w-boron nitride, uniaxial strain ε = +1% along [0001] | PET-MAD-S 1.6+D3(BJ) (machine-learned potential) | volume 5.9 A^3/atom; vs measured: unstrained BN (F-43m): volume 5.91 Å³/atom (diffraction)
hexagonal mercury monoxide | PBE+D3(BJ) | electron effective mass m* 1.88 m₀
GeBi2Sb2Se7 (space group P-3m1) | HSE06@PBE (remark: doubtful: the step to a band edge, which was taken from another method's bands, may not hold here) | calculated smallest direct gap 0.271 eV
cubic zirconium(III) nitride, under biaxial strain of -1.5% in the (001) plane | RPBE | lowest zone-center optical phonon frequency (negative if imaginary) 447.2 cm⁻¹
ordered Hf0.375Ti0.625Si (space group Pm) | GGA-PBE (remark: doubtful: the average over energy may be far from the value at the Fermi level itself, and can even change the other way) | D(E) averaged from about 0.4 eV below to about 0.4 eV above EF 0.390 states/eV per atom
In3SbSe3Te3 (space group Pm), on the lattice of Bi3SbSe3Te3 | r2SCAN+rVV10 | lowest zone-center optical phonon frequency (negative if imaginary) 11.28 cm⁻¹
orthorhombic lanthanum yttriate | HSE06@PBE | calculated smallest direct gap 7.075 eV
KSbS2 (space group R-3m) | LDA | enthalpy of formation -0.82 eV atom⁻¹
ordered In0.5Ga0.5S (space group P-6m2), under biaxial strain of +4.5% in the (0001) plane | r2SCAN+rVV10 | lowest zone-center optical phonon frequency (negative if imaginary) 28.58 cm⁻¹
PbSnSSe (space group Pmm2) | GGA-PBE | lowest zone-center optical phonon frequency (negative if imaginary) 19.61 cm⁻¹
CdCuO2 (space group P4/mmm) | LDA (remark: doubtful) | D(E) averaged from about 0.2 eV below to about 0.2 eV above EF 0.199 states/eV per atom
WReS2Se2 (space group P-6m2), under biaxial strain of +2.25% in the (0001) plane | optB88-vdW | D(E) averaged from about 0.2 eV below to about 0.2 eV above EF 0.652 states/eV per atom | average of the two in-plane principal stresses (tension taken as positive) 2.875 GPa
InGaZnO4 (indium gallium zinc oxide) (space group R3m), under biaxial strain of +2.4% in the (0001) plane | PET-MAD-S 1.6 (machine-learned potential) | strain-induced change in total energy 10.60 meV atom⁻¹ | average of the two in-plane principal stresses (tension taken as positive) 5.878 GPa
AuSbS2 (space group C2/m), at 4 GPa | GGA-PBEsol (remark: doubtful) | total DOS at the Fermi energy 0.307 states/eV per atom | average Fermi velocity 6.837 10⁵ m/s
SO2 (sulfurous anhydride) (space group Pmc21) | PBE+D3 | calculated energy gap 4.07 eV
rock-salt lanthanum monoxide | rSCAN | calculated energy gap 0.00 eV; vs measured: band gap 0 eV (NaCl type, metallic, no gap)
ordered In0.25Ga0.75Se (space group P3m1), uniaxial strain ε = +2.4% along [11-20] | r2SCAN+rVV10 | lowest zone-center optical phonon frequency (negative if imaginary) 18.37 cm⁻¹
KLiO (space group I4/mmm) | HSEsol | calculated energy gap 2.81 eV
Cu2SSe (space group P3m1), +0.75% uniaxial strain along [0001] | MACE-MPA-0 (machine-learned potential) | volume 18.8 A^3/atom
FeMn3 (space group Pm-3m) | r²SCAN (remark: doubtful) | D(E) averaged from about 0.2 eV below to about 0.2 eV above EF 1.394 states/eV per atom | average Fermi velocity 3.143 10⁵ m/s
AlSb (aluminium antimonide) (space group F-43m) | LDA | static dielectric constant 13.1; vs measured: static permittivity 11 (zincblende)
AgGaOTe (space group R3m) | GGA-PBEsol | enthalpy of formation -0.39 eV atom⁻¹
FeCo2Ni (space group Pmm2) | GGA-PBEsol | enthalpy of formation 0.02 eV atom⁻¹
rock-salt lithium fluoride, under biaxial strain of +0.5% in the (001) plane | GW (G₀W₀@PBE) | calculated smallest direct gap 13.26 eV; vs measured: unstrained LiF (Fm-3m): band gap 14.2 eV
GeSc2Se2Te2 (space group I-4m2), under biaxial strain of -2% in the (001) plane | r²SCAN | strain along the (001) plane normal 0.592 %
K2Ag2SeTe (space group P4mm), +1.6% uniaxial strain along [001] | GGA-PBE | strain-induced change in total energy 0.601 meV atom⁻¹ | uniaxial stress (tension positive) 0.386 GPa
cubic lanthanum aluminium oxide (space group Pm-3m), uniaxial strain ε = -3% along [111] | SevenNet-l3i5 (machine-learned potential) | strain-induced change in total energy 11.09 meV atom⁻¹ | uniaxial stress (tension positive) -10.80 GPa
LaBi2ScO6 (space group R3) | GGA-PBE (remark: doubtful) | harmonic average of the effective mass of holes over crystal directions 2.314 m₀
AlPN2 (space group P-6m2) | PBE+D3(BJ) | volume 12.2 A^3/atom
berlinite aluminium orthophosphate (space group P3121), under biaxial strain of -1% in the (0001) plane | GGA-PBE | strain-induced change in total energy 0.778 meV atom⁻¹ | average of the two in-plane principal stresses (tension taken as positive) -0.693 GPa
wurtzite GaSb (space group P63mc), -1.5% uniaxial strain along [11-20] | GGA-PBEsol | unit-cell edge length a 4.308 Å | c-axis lattice parameter 7.117 Å | mass density 5.618 g/cc | mean nearest-neighbour distance 2.632 Å | min. Ga–1NN distance 2.632 Å | d_max from Ga to its first coordination shell 2.653 Å; vs measured: unstrained GaSb (zincblende, F-43m): density 5610 kg/m³ (298 K)
Bi2Te3 (space group R-3m), -1% biaxial strain in the (0001) plane | PBE+D3 | calculated energy gap 0.31 eV; vs measured: unstrained Bi2Te3 (rhombohedral tetradymite, R-3m): band gap 0.15 eV (spectroscopy)